Q: What does PET-MAD-S 1.6 (machine-learned potential) give for Ru4NiAl5 (space group C2/m) (-3% uniaxial strain along [010])?
A: The mean atomic volume is 12.8 Å^3/atom.

Task: estimate the SevenNet-0 (machine-learned potential) result for BaCa2GaO4F (space group I4/mcm).
Answer: mean atomic volume 14.2 Å^3/atom

Q: What does PET-OMat-S (machine-learned potential) give for PtN2 (space group Pa-3)?
A: The mean atomic volume is 9.5 Å^3/atom.

Task: estimate the optPBE-vdW result for intermetallic IrRhPt4Al8 (space group P2/m).
Answer: mean atomic volume 15.6 Å^3/atom

Task: estimate the r²SCAN result for intermetallic Sc4RhAu2Ga (space group R-3m).
Answer: mean atomic volume 18.6 Å^3/atom

In the lab, unstrained SiS2 (Ibam) shows a volume of 24.96 Å³/atom (diffraction).
Task: estimate the r2SCAN+D3(BJ) result for orthorhombic SiS2 (uniaxial [001] strain of -1%).
Answer: mean atomic volume 23.9 Å^3/atom

Measurements on SbF4 (P21/c) find a volume of 15.59 Å³/atom (diffraction).
Task: estimate the rev-vdW-DF2 result for SbF4 (space group P1).
Answer: mean atomic volume 15.1 Å^3/atom

Task: estimate the HISS result for intermetallic AuAg (space group P21/m).
Answer: mean atomic volume 17.6 Å^3/atom

Task: estimate the rVV10 result for Bi4As2O3 (space group P-3m1).
Answer: mean atomic volume 21.6 Å^3/atom

Task: estimate the SevenNet-l3i5 (machine-learned potential) result for PdGe3P4 (space group I-42m).
Answer: mean atomic volume 20.8 Å^3/atom

Q: What does MACE-MPA-0 (machine-learned potential) give for intermetallic Pd6NiAg (space group P4/mmm) (uniaxial [001] strain of +0.5%)?
A: The mean atomic volume is 15.3 Å^3/atom.

In the lab, KHF2 (I4/mcm) shows a volume of 13.68 Å³/atom (diffraction).
Q: What does LDA give for KHF2 (space group R-3m)?
A: The mean atomic volume is 15.4 Å^3/atom.

Task: estimate the CHGNet 0.3.0 (machine-learned potential) result for Hf3Zr6Ti3Fe2Se4 (space group P31m).
Answer: mean atomic volume 18.6 Å^3/atom

Q: What does r2SCAN+D3(BJ) give for C18H16Se2 (space group P21/c)?
A: The mean atomic volume is 10.3 Å^3/atom.

Task: estimate the EAM (force field) result for intermetallic PtCu5Al4 (space group P3m1).
Answer: mean atomic volume 14.0 Å^3/atom

Task: estimate the r²SCAN result for Sr2CaIrSe6 (space group P21/c).
Answer: mean atomic volume 26.8 Å^3/atom

Experimentally, TaS2 (Fmm2) has a volume of 35.06 Å³/atom (diffraction).
Q: What does optB88-vdW give for TaS2 (space group R-3m)?
A: The mean atomic volume is 19.6 Å^3/atom.

Q: What does r2SCAN+D3(BJ) give for C7H8N4O (space group P21)?
A: The mean atomic volume is 9.2 Å^3/atom.

Task: estimate the GGA-PBEsol result for intermetallic Rh3Ga (space group Fm-3m).
Answer: mean atomic volume 13.8 Å^3/atom

When unstrained TaO2 (I41/a) is measured, the volume is 11.31 Å³/atom (diffraction).
Task: estimate the PET-MAD-S 1.6 (machine-learned potential) result for rutile-type TaO2 (under biaxial strain of -2.4% in the (110) plane).
Answer: mean atomic volume 11.2 Å^3/atom

Task: estimate the r²SCAN result for Pt2In (space group I4/mmm) (at 15 GPa).
Answer: mean atomic volume 15.6 Å^3/atom

Task: estimate the HSE12 result for intermetallic TiAlMo5 (space group Fmm2) (at 6 GPa).
Answer: mean atomic volume 15.0 Å^3/atom

Task: estimate the r2SCAN+rVV10 result for Sc4PtPd2Zn (space group R-3m).
Answer: mean atomic volume 17.8 Å^3/atom

Q: What does GGA-PBEsol give for lutetium copper oxide (LuCuO3) (space group R-3c)?
A: The mean atomic volume is 10.3 Å^3/atom.

Task: estimate the GGA-PBEsol result for Cd2Zn2SeTe3 (space group Fmm2).
Answer: mean atomic volume 29.4 Å^3/atom

Q: What does PET-OMAD-S (machine-learned potential) give for Ga7N5P2 (space group I-4m2)?
A: The mean atomic volume is 13.5 Å^3/atom.

Task: estimate the r2SCAN+rVV10 result for SrPdPO6 (space group P312).
Answer: mean atomic volume 12.3 Å^3/atom

Q: What does r²SCAN give for calcium bismuth oxide (Ca5Bi2O2) (space group P4/mmm) (under biaxial strain of +1.2% in the (001) plane)?
A: The mean atomic volume is 24.7 Å^3/atom.

Q: What does PET-OMat-S (machine-learned potential) give for nickel molybdenum silicide (NiMo2Si2) (space group C2/m)?
A: The mean atomic volume is 13.4 Å^3/atom.

Q: What does GFN1-xTB (tight binding) give for intermetallic Ir8Ag (space group I4/mmm)?
A: The mean atomic volume is 15.8 Å^3/atom.

Q: What does r2SCAN+SOC give for YSiGe (space group P63/mmc)?
A: The mean atomic volume is 20.4 Å^3/atom.

Task: estimate the MACE-MPA-0 (machine-learned potential) result for TaSi6CGe6 (space group R3m).
Answer: mean atomic volume 20.0 Å^3/atom